Hf2ZrCN2 (space group I4/mmm) by SCAN -> E$_f$ -1.72 eV per atom
Sb2Se3 (space group P-3m1) by HSE06+D3(BJ) -> E$_f$ -0.26 eV per atom [observed: Sb2Se3 (Pnma): formation enthalpy = -127.9 kJ/mol (powder, 298.15 K, direct-synthesis block calorimetry)]
CsTlSiCl$_5$Br (space group Imm2, #44) by HSE -> E$_f$ -1.36 eV per atom
Bi2GeSb2Te7 (space group P-3m1) by r²SCAN (remark: doubtful: it includes the strain energy of another functional's geometry) -> E$_f$ -0.16 eV per atom
Ba$_2$MgF$_6$ (space group P-3m1, #164) by mBEEF -> E$_f$ -4.05 eV per atom
ordered AlAs$_{0.25}$Sb$_{0.75}$ (space group Pmm2, #25) by TPSS -> E$_f$ -0.20 eV per atom
K$_2$ThCl$_4$IBr (space group Cm, #8) by PET-OMat-S (machine-learned potential) -> E$_f$ -2.10 eV per atom
chalcopyrite CuGaTe$_2$ by r²SCAN -> E$_f$ -0.35 eV per atom [observed: formation enthalpy = -168.2 kJ/mol, or -0.4358 eV/atom]
LiIn$_2$BiI$_6$ (space group R3, #146) by GGA-PBEsol -> E$_f$ -0.75 eV per atom
PdSe$_2$F (space group C222$_1$, #20) by HSE -> E$_f$ -0.55 eV per atom
Ca$_2$ZnH$_3$O$_3$F$_3$ (space group Cm, #8) by GGA-PBEsol -> E$_f$ -2.34 eV per atom
ordered Sc$_{0.5}$Al$_{0.5}$N (space group Pmmn, #59) by GGA-PBEsol -> E$_f$ -1.63 eV per atom
FrNa$_2$AsS$_4$ (space group I-42m, #121) by GGA-PBEsol -> E$_f$ -0.79 eV per atom
Ni$_2$AgSn$_2$ (space group P3m1, #156) by PET-OMat-S (machine-learned potential) -> E$_f$ -0.15 eV per atom
PdNiSn4 (space group R-3m) by r²SCAN+rVV10 -> E$_f$ -0.26 eV per atom
Zr$_2$Co$_2$Sn (space group Cmmm, #65) by AM05 -> E$_f$ -0.47 eV per atom
TlPSSe2 (space group Immm) by HSE -> E$_f$ -0.30 eV per atom
YSc$_2$InN$_4$ (space group Pmmm, #47) by r²SCAN -> E$_f$ -1.50 eV per atom
Al$_3$P$_2$As (space group Cm, #8) by r²SCAN+SOC (remark: doubtful: it includes the strain energy of another functional's geometry) -> E$_f$ -0.70 eV per atom
ScAl3O6 (space group P-6m2) by GGA-PBEsol -> E$_f$ -2.98 eV per atom
CaRhP (space group P6$_3$/mmc, #194) by r²SCAN -> E$_f$ -1.08 eV per atom
Cs$_2$SnCl$_4$IBr (space group I4mm, #107) by GGA-PBEsol -> E$_f$ -1.47 eV per atom
MnFe2Pt (space group R-3m) by rev-vdW-DF2 (remark: not the ground state; doubtful: it includes the strain energy of another functional's geometry) -> E$_f$ 0.16 eV per atom
HfTa$_3$C$_4$ (space group Pm-3m, #221) by PET-OMat-S (machine-learned potential) -> E$_f$ -0.75 eV per atom